| Crystal | Symmetry | Case | Functional | Remark | Result | experiment |
|---|---|---|---|---|---|---|
| indium | R-3m | - | PBE+rVV10L | doubtful: it relaxed to a cell whose proportions differ from the given one's by over 8% | volume 26.9 Å³/atom | In (I4/mmm): volume 25.49 Å³/atom (diffraction) |
| Li3Ni2O6Sb | C2/m | C2/m atomic arrangement with 56% mixed pairs | PBE | - | largest spin moment on one atom 1.536 μB; energy relative to the C2/m order with 67% unlike pairs 38.41 meV/atom | Li3Ni2O6Sb (C2/m): ordered moment 1.62 μB (for Ni, low-temperature neutron powder diffraction) |
| CHfN4Zr4 | Imm2 | - | PET-OMAD-S (machine-learned potential) | without LO-TO splitting | highest zone-center phonon frequency 593 cm-1 | - |
| H2RbTl | P4/mmm | - | r2SCAN | - | formation energy 0.17 eV/atom | - |
| Sc2InGaO6 | Cm | +1.5% uniaxial strain along [010] | PBE | doubtful | hole mass (harmonic mean over directions) 1.657 m_e | - |
| HfN2Ti | Pmmn | under biaxial strain of +1.5% in the (001) plane | PBEsol | - | lattice constant a 3.140 Å; lattice constant b 4.437 Å; lattice constant c 6.098 Å; density 9.942 g/cm³; mean distance to the nearest neighbour 2.161 Å; shortest distance from Ti to its first shell of neighbours 2.129 Å | - |
| BiSb5Te9 | - | freestanding sheet, uniaxial strain εxx = +1%, x ∥ shortest lattice vector | PET-OMat-S (machine-learned potential) | - | energy relative to the unstrained cell 0.534 meV/atom; uniaxial stress, positive in tension 0.467 N/m | - |
| NaCsGeF6 | F-43m | - | PBEsol | without LO-TO splitting | highest zone-center phonon frequency 574 cm-1 | - |
| Al2Ga2InSb5 | R3m | - | PBE | - | volume 31.5 Å³/atom | - |
| AlLi2SbZn2 | R3m | uniaxial strain ∥ [0001]: +2% | LDA | - | density of states within about 0.2 eV of the Fermi level 0.283 states/eV per atom; energy relative to the unstrained cell 1.642 meV/atom; uniaxial stress, positive in tension 1.769 GPa | - |
| InN2Sc | C2/m | under biaxial strain of +0.8% in the (001) plane | PBE | - | volume 12.4 Å³/atom | - |
| AsCd2Cl | P3m1 | - | PBE | doubtful | Young's modulus (Hill average) 11.43 GPa; Poisson's ratio (Hill average) 0.428; longitudinal speed of sound in a polycrystal 2.656 km/s; transverse speed of sound in a polycrystal 0.944 km/s; elastic Debye temperature 101.7 K | - |
| HfTiN | Pmn21 | +0.8% uniaxial strain along [010] | r2SCAN | - | longest distance from N to its first shell of neighbours 2.220 Å; mean transverse strain -0.338 % | - |
| As4Ga2In3P | R3m | - | PET-OMat-S (machine-learned potential) | - | bulk modulus 53 GPa | - |
| CGeSiSn | Cm | uniaxial strain ∥ [001]: +1.5% | PET-MAD-S 1.6 (machine-learned potential) | - | volume 18.5 Å³/atom | - |
| BiO3Ru | P4mm | - | LDA | - | volume 12.3 Å³/atom | - |
| Fe3Ni5Pt4 | Pmmm | - | MACE-MPA-0 (machine-learned potential) | without LO-TO splitting | highest zone-center phonon frequency 242 cm-1 | - |
| PbAl2ZrO6 | P4/mmm | - | MACE-MPA-0+D3(BJ) (machine-learned potential) | - | volume 10.3 Å³/atom | - |
| Hf3MoN4 | Imm2 | - | rVV10 | - | theoretical band gap 0.00 eV | - |
| zinc-blende AlAs | F-43m | -1% uniaxial strain along [111] | GW (G0W0 from PBE) | - | theoretical smallest direct gap 2.451 eV | unstrained AlAs (zinc blende, F-43m): smallest direct gap 2.9 eV (photoresponse of surface barrier contact) |
| CoNi2AgAl4 | Pmmm | - | PBEsol | - | density 6.423 g/cm³; mean distance to the nearest neighbour 2.493 Å; lattice constant a 2.899 Å; lattice constant b 5.860 Å; lattice constant c 5.967 Å; mean distance from the Ag site to its 8 nearest neighbours 2.650 Å | - |
| AlB5N6 | P-6m2 | - | LDA | - | theoretical band gap 2.37 eV | - |
| MoS2Se2Ta | P-6m2 | - | PBE+D3(BJ) | - | volume 19.2 Å³/atom | - |
| rock-salt BaS | Fm-3m | - | GLLB-SC | - | mean electron effective mass 0.47 m_e | - |
| Au2CuPt3Sn6 | P-3m1 | - | PET-OMat-S (machine-learned potential) | - | volume 21.5 Å³/atom | - |
| AlAsInP | P3m1 | under biaxial strain of +0.5% in the (0001) plane | r2SCAN | - | theoretical smallest direct gap 1.708 eV | - |
| BiC2Nb | P63mc | at a pressure of 0.5 GPa | LDA | - | theoretical band gap 0.28 eV | - |
| CHfN2Nb2 | Imm2 | - | PBEsol | - | lattice constant a 3.136 Å; lattice constant b 4.402 Å; lattice constant c 9.573 Å; density 10.16 g/cm³; mean distance to the nearest neighbour 2.194 Å; shortest distance from C to its first shell of neighbours 2.178 Å | - |
| Al6As5P | Pm | - | PBE | - | hole mass (harmonic mean over directions) 0.259 m_e | - |
| SSeSn2 | - | freestanding sheet | HSE03 | - | theoretical band gap 1.48 eV | - |
| AgAuPt2 | Pmm2 | - | EAM (force field) | - | shear modulus (Hill average) 48.31 GPa; Young's modulus (Hill average) 134.4 GPa; Poisson's ratio (Hill average) 0.391; longitudinal speed of sound in a polycrystal 3.834 km/s; transverse speed of sound in a polycrystal 1.623 km/s; elastic Debye temperature 218.1 K | - |
| Co3NiRu3 | R3m | - | PBEsol | doubtful | net magnetic moment 0.64 μB/atom | - |